formula	symmetry	case	functional	remark	result	observed
ZnHgI4	P-4m2	-2.4% uniaxial strain along [100], other dimensions held	HSE06@PBE	-	theoretical smallest direct gap 2.433 eV	-
Ta3TiSi8	C222, no. 21	uniaxially strained by -2.4% along [010]	LAK	-	density of states within about 0.4 eV of the Fermi level 0.257 states/eV per atom; energy relative to the unstrained cell 9.040 meV/atom; uniaxial stress, positive in tension -8.744 GPa	-
BaPbHf2O6	P4/mmm	-1.6% biaxial strain in the (001) plane	r²SCAN	-	theoretical smallest direct gap 4.117 eV	-
orthorhombic RuTe2	-	uniaxially strained by +2.4% along [100]	GGA-PBE	-	volume 24 Å³/atom	unstrained RuTe2 (Pnnm): volume 22.66 Å³/atom (diffraction)
MnTe	P6_3/mmc, no. 194	+2% isotropic strain within the (0001) plane	SevenNet-l3i5 (machine-learned potential)	doubtful: it relaxed to a cell whose proportions differ from the given one's by over 8%	volume 23 Å³/atom	unstrained MnTe (Fm-3m): volume 26.73 Å³/atom (diffraction)
HgZn2Sn3P6	P-4m2, no. 115	-1.5% isotropic strain within the (001) plane	GGA-PBE	-	volume 24 Å³/atom	-
ordered RuGe0.5Si0.5	P2_1, no. 4	uniaxially strained by -0.8% along [010]	optB86b-vdW	doubtful: the gap is so narrow that the bands may be crossed or inverted	theoretical smallest direct gap 0.263 eV	unstrained RuGe0.5Si0.5 (alloy, P213): band gap 0.2 eV (electrical transport)
cubic SrZrO3	Pm-3m, no. 221	-	B3LYP	-	theoretical band gap 5.1 eV	-
ordered Cd0.5Zn0.5HfO3	R3, no. 146	-	MACE-MPA-0 (machine-learned potential)	without LO-TO splitting	highest zone-center phonon frequency 622 cm-1	-
monoclinic Li2SO4	-	uniaxially strained by -2.25% along [010]	GGA-PBEsol	-	volume 12 Å³/atom	unstrained Li2SO4 (P21/c): volume 11.70 Å³/atom (diffraction)
ZrTiCo2P2	P-4m2	-	HSE03	-	theoretical band gap 1.6 eV	-
Si2C3	I-4m2	-2.4% uniaxial strain along [001]	r²SCAN	doubtful	hole mass (harmonic mean over directions) 0.656 m_e	-
ordered AlAs0.5Sb0.5	R3m, no. 160	-1% isotropic strain within the (11-20) plane	PBE0	-	theoretical smallest direct gap 1.705 eV	-
ordered Cd0.5Zn0.5Se	P3m1, no. 156	uniaxially strained by +0.5% along [0001]	GGA-PBEsol	-	lattice constant a 4.119 Å; lattice constant c 6.872 Å; density 5.521 g/cm³; mean distance to the nearest neighbour 2.495 Å; shortest distance from Se to its first shell of neighbours 2.443 Å; longest distance from Se to its first shell of neighbours 2.629 Å	-
WS2	-	two-dimensional crystal	GGA-PBEsol	-	mean distance to the nearest neighbour 2.399 Å; height between the outermost atoms 3.134 Å; lattice constant a 3.146 Å; mean distance from the W site to its 6 nearest neighbours 2.399 Å	-
In4P3N	P-43m	-	GGA-PBE	-	lattice constant a 5.730 Å; density 4.998 g/cm³; mean distance to the nearest neighbour 2.380 Å; shortest distance from In to its first shell of neighbours 2.274 Å; longest distance from In to its first shell of neighbours 2.558 Å	-